Computed values

[PBE] ordered Ta0.5Nb0.5P in Imm2, -2.4% biaxial strain in the (010) plane: lowest ω_opt(Γ) (< 0 if imaginary) = 166.4 cm-1
[PBE] γ-MoC, +1.5% shear strain between [1-100] and [11-20]: lowest ω_opt(Γ) (< 0 if imaginary) = 516.9 cm-1
[MACE-MPA-0 (machine-learned potential)] CuAlTe2 in P3m1, at 4 GPa: lowest ω_opt(Γ) (< 0 if imaginary) = 34.76 cm-1
[LDA] Zn2SeTe in R3m: lowest ω_opt(Γ) (< 0 if imaginary) = 47.43 cm-1
[PET-OMAD-S (machine-learned potential)] ordered LuIn1.5Al1.5 in Pmm2: lowest ω_opt(Γ) (< 0 if imaginary) = 66.51 cm-1
[PBEsol] LiInS2 in Pmmm: lowest ω_opt(Γ) (< 0 if imaginary) = -84.62 cm-1
[PBE] PbSnO3 in Amm2, +0.75% biaxial strain in the (010) plane: lowest ω_opt(Γ) (< 0 if imaginary) = -62.58 cm-1
[PBEsol] ThB6 in Pm-3m, +1.6% biaxial strain in the (001) plane, other dimensions held: lowest ω_opt(Γ) (< 0 if imaginary) = 162.9 cm-1
[PBE] ordered Ge0.25Si0.75 in P3m1, +3% biaxial strain in the (0001) plane, other dimensions held: lowest ω_opt(Γ) (< 0 if imaginary) = 88.24 cm-1
[PBE] Ni3Au2Cd3 in Pmmm, +0.8% biaxial strain in the (001) plane: lowest ω_opt(Γ) (< 0 if imaginary) = 55.85 cm-1
[PET-OMAD-S (machine-learned potential)] ordered Mg0.5Zn0.5O in P4/mmm: lowest ω_opt(Γ) (< 0 if imaginary) = 193.9 cm-1
[PET-OMat-S (machine-learned potential)] Ta3TiP4 in Pm-3m: lowest ω_opt(Γ) (< 0 if imaginary) = -125.6 cm-1
[PBEsol] W2MoSi6 in C222, -1.5% uniaxial strain along [001], other dimensions held: lowest ω_opt(Γ) (< 0 if imaginary) = 159.0 cm-1
[revPBE] ZnGeN2 in P3m1, on the lattice of ZnSiN2: lowest ω_opt(Γ) (< 0 if imaginary) = 105.6 cm-1
[PBEsol] ilmenite NaSbO3 in R-3, +1% biaxial strain in the (0001) plane: lowest ω_opt(Γ) (< 0 if imaginary) = 149.7 cm-1, ε∞ (isotropic average) = 3.351, directionally averaged long-wavelength refractive index = 1.831, signed birefringence (nε − nω) = -0.239; vs experiment: unstrained NaSbO3 (R-3): refractive index 1.75 (powder, commercial grade, about 95% pure), size of the birefringence 0.21 (at 589 nm, optically negative, rotary compensator)
[PBE] CoAl3 in P4/mmm: lowest ω_opt(Γ) (< 0 if imaginary) = 93.03 cm-1
[PET-OMat-S (machine-learned potential)] hexagonal-diamond Ge in P6_3/mmc, -1% biaxial strain in the (0001) plane: lowest ω_opt(Γ) (< 0 if imaginary) = 52.79 cm-1
[PET-OMAD-S (machine-learned potential)] HfVSi4 in Amm2: lowest ω_opt(Γ) (< 0 if imaginary) = 140.8 cm-1
[GFN1-xTB (tight binding)] ordered BiTe0.5Se0.5 in P3m1: lowest ω_opt(Γ) (< 0 if imaginary) = 11.67 cm-1
[MACE-MPA-0 (machine-learned potential)] Al2NbRu3 in P4/mmm: lowest ω_opt(Γ) (< 0 if imaginary) = 106.3 cm-1
[SevenNet-l3i5 (machine-learned potential)] Sr4AsNbO8 in C2/m: lowest ω_opt(Γ) (< 0 if imaginary) = -391.6 cm-1
[LDA] MoSb in P-6m2: lowest ω_opt(Γ) (< 0 if imaginary) = 243.4 cm-1
[PET-MAD-S 1.6 (machine-learned potential)] ScInAlN3 in P3m1: lowest ω_opt(Γ) (< 0 if imaginary) = 145.1 cm-1
[MACE-MPA-0 (machine-learned potential)] Zn2HfSnO6 in R3: lowest ω_opt(Γ) (< 0 if imaginary) = 37.55 cm-1